OFR2 predicts that cubic Ni3Zn (Pm-3m) has a volume of 11 Å³ per atom.
GGA-PBEsol gives orthorhombic ordered Mg0.25Zn0.75Te (Amm2) (remark: without LO-TO splitting) a highest zone-center phonon of 281 cm⁻¹.
r²SCAN gives hexagonal rhodium (P6_3/mmc) (remark: without LO-TO splitting) a highest zone-center phonon of 246 cm⁻¹.
r²SCAN predicts that monoclinic AgK2Rb2F5 (C2/m) (remark: without LO-TO splitting) has a highest zone-center phonon of 262 cm⁻¹.
r²SCAN predicts that tetragonal ZrTaAu (P4/nmm) has a density of states within about 0.4 eV of the Fermi level of 0.779 states/eV per atom and a highest zone-centre vibration of the computed cell of 196.5 cm⁻¹.
MACE-MPA-0+D3(BJ) (machine-learned potential) predicts that cinnabar-type mercury selenide (P3_221) (+3% (11-20) biaxial strain) has an energy relative to the unstrained cell of 8.448 meV/atom and a mean in-plane stress, positive in tension of 1.641 GPa.
HSE gives hexagonal calcium selenide (P6_3/mmc) a computed band gap of 3.4 eV. In the lab, CaSe (Fm-3m) shows a band gap of 3.85 eV.
r²SCAN predicts that BaCaIr2Ge6 (Amm2) has a volume of 20 Å³ per atom.
r²SCAN+rVV10 gives trigonal Ti2SSeTe2 (P3m1) (-1.2% (0001) biaxial strain) a density of states within about 0.2 eV of the Fermi level of 0.403 states/eV per atom, an energy relative to the unstrained cell of 2.533 meV/atom and a mean in-plane stress, positive in tension of -1.464 GPa.
GGA-PBEsol gives tetragonal SrAg2Au2 (I4/mmm) a lowest optical phonon at the zone centre (negative if imaginary) of 65.40 cm⁻¹, a resistivity from phonons at 300 K (in the basal plane) of 16.80 μΩ cm, a resistivity from phonons at 300 K (along c) of 8.389 μΩ cm, an electron-phonon coupling constant λ of 0.299 and an electrons' mean free path at 300 K of 14.40 nm.
GGA-PBEsol predicts that monoclinic Cu2ZnIn2Se4S (Cm) has a volume of 23 Å³ per atom.
MACE-MPA-0 (machine-learned potential) gives tetragonal La2SnPbO2 (P4mm) a volume of 23 Å³ per atom.